Simulation summary

Mg2Nb2C (#164) was studied in r²SCAN, where its shear modulus equals 63 GPa and its Young's modulus equals 156 GPa.
Within r²SCAN, thorium nitride bromide (ThNBr) (#129) (non-spin-polarized) is found to have a shear modulus of 28 GPa and a Young's modulus of 68 GPa.
Within r²SCANh, RuCd2H6 (#225) is found to have a calculated least direct gap of 4.05 eV and a density of 6.82 g/cm³.
iron trihydroxide (Fe(OH)3) (#161) was studied in r²SCAN+U+rVV10, where its largest atomic moment equals 4.01 μB, its magnetisation equals 0.00 T and its lead of parallel spins over the best other order equals -165 meV per magnetic atom.
BaCaI3 (#36) was studied in r²SCAN+rVV10, where its density equals 4.56 g/cm³, its energy above competing phases equals 87 meV/atom and its cohesive energy equals 3.49 eV/atom.
Within r²SCAN, thorium nitride fluoride (ThNF) (#129) is found to have a volume of 16.4 Å³/atom.
Within PBEsol+DMFT at 600 K with a fixed double counting, CaFe4Al8 (#139) (double counting: fixed, kelvin: 600) is found to have a magnetic ions' share of the states at the poorer edge of the gap by DMFT, taken as 0 if there is no gap or a wide band sets it of 0.0 %.
PbPtTe (#29) was studied in r²SCAN+rVV10, where its bulk modulus equals 99 GPa.
Within r²SCAN+U+rVV10, SrMn2O4 (#88) is found to have a density of 4.99 g/cm³.
LiLuOF2 (#14) (gap: HSE06, wavelength: 589, thickness: 500) was studied in r²SCAN with independent particles and HSE06's gap, where its electronic permittivity by independent particles equals 2.74.
Within HSE, SrCaSi2N4 (#5) is found to have a calculated band gap of 5.06 eV.
Within r²SCAN, hexagonal barium vanadium trisulfide (#194) is found to have a volume of 22.4 Å³/atom. Experiment gives BaVS3 (P63/mmc) a volume of 21.97 Å³/atom (diffraction).
Within r²SCAN, Na2Mo5O16 (#42) is found to have a formation energy of -2.08 eV/atom.
Sn2(BF4)F3 (#1) was studied in r²SCAN+rVV10, where its formation energy equals -2.72 eV/atom.
Eu2HF3 (#129) was studied in r²SCAN, where its volume equals 16.0 Å³/atom.
Within r²SCAN, FePtAu (#99) is found to have a net magnetic moment of 0.00 μB/atom.